Computed values

crystal	space group	system	functional	remark	result	measured
SnAlSe	P4/nmm	-	optPBE-vdW	without LO-TO splitting	highest Γ-point phonon frequency 152 cm⁻¹	-
TaNO	I4₁md	biaxial ε∥ = -4.5%, (001) plane	DFT (LDA)	-	computed minimum direct band gap 2.174 eV	unstrained TaNO (C2/m): smallest direct gap = 2.59 eV (powder, optical)
ordered CdAs₁.₂₅P₀.₇₅	P2	-	AM05	-	CdAs₂–CdP₂ mixing energy (I4122 endmembers as reference) 18.94 meV per atom	-
α-Bi₂SeO₅	Aem2	biaxial ε∥ = +4.5%, (001) plane	r²SCAN+rVV10	-	E_strained − E_unstrained 14.49 meV per atom; average of the two in-plane principal stresses (tension taken as positive) 2.799 GPa	-
Ti₃NbNi₂	Fmm2	-	PET-OMat-S (machine-learned potential)	without LO-TO splitting	highest Γ-point phonon frequency 313 cm⁻¹	-
HgInAlTe4	I-4	-	DFT-r2SCAN	-	formation enthalpy -0.4 eV/atom	-
AuAlSnS4	I-4	-	DFT-r2SCAN	-	mean atomic volume 24 Å3/atom	-
barium platinate	P6₃mc	-	DFT-r2SCAN	-	mean atomic volume 16 Å3/atom	-
Ba₂SrRuSe₆	R3̄	-	DFT-PBEsol	-	mass density 5.598 g/cc; mean nearest-neighbour distance 2.677 Å; cell parameter a 7.825 Å; lattice parameter c 15.73 Å; mean first-shell distance at the Se site 2.480 Å	-
CoPt₈	I4/mmm	+1.5% equibiaxial strain in (001), other strain components zero	DFT-PBEsol	-	density of states within about 0.2 eV of the Fermi energy 1.415 states/eV per atom; DOS spin polarization near EF -33.97 %; largest local magnetic moment (spin contribution) 2.160 μ_B; E_strained − E_unstrained 11.82 meV per atom; average of the two in-plane principal stresses (tension taken as positive) 8.156 GPa	-
Ga₄B₂As₅Sb	P3m1	-	DFT-PBEsol	-	computed Eg 0.0 eV	-
GaAlS₃	Cmc2₁	-	r²SCAN+D3(BJ)	-	mean atomic volume 19 Å3/atom	-
Ag₂NaAsSe₄	I4̄	-	DFT-r2SCAN	doubtful	hole conductivity effective mass (directional harmonic mean) 1.217 mₑ	-
ErSF	P4/nmm	-	optB86b-vdW+U+SOC	not the ground state	largest local magnetic moment (spin contribution) 2.839 μ_B; largest magnitude of the atomic orbital moment μL 3.887 μ_B	-
Cs3K3BrCl2I3	Cm	-	DFT (LDA)	-	formation enthalpy -2.2 eV/atom	-
LiInS2	P-4m2	-	B3LYP	-	computed Eg 3.3 eV	LiInS2 (orthorhombic wurtzite-type (beta-NaFeO2 type), Pna21): band gap = 3.57 eV (single crystal, 300 K, optical absorption edge)
WTaAl₂	Cmmm	-	DFT-HSE06	-	formation enthalpy -0.1 eV/atom	-
Sr₂IrGe	Amm2	-	DFT-PBEsol	-	formation enthalpy -0.4 eV/atom	-
LiSrCuCl₆	P312	-	DFT-r2SCAN	-	me* 2.69 mₑ	-
MgHgZn₂Se₄	I4̄2m	-	MS0	-	formation enthalpy -0.7 eV/atom	-
BeNaAgSiSe4	I-4	-2.4% uniaxial strain along [110], other dimensions held	TM	-	computed minimum direct band gap 1.840 eV	-
Mg2SSe	P-4m2	-2.4% uniaxial strain along [001]	DFT-HSE06	-	computed Eg 3.9 eV	-
TiPt₄Al₃	P4/mmm	-	DFT-PBEsol	without LO-TO splitting	highest Γ-point phonon frequency 382 cm⁻¹	-
MoMn₂Pt	P4/mmm	-	optB88-vdW	doubtful	mean atomic volume 13 Å3/atom	-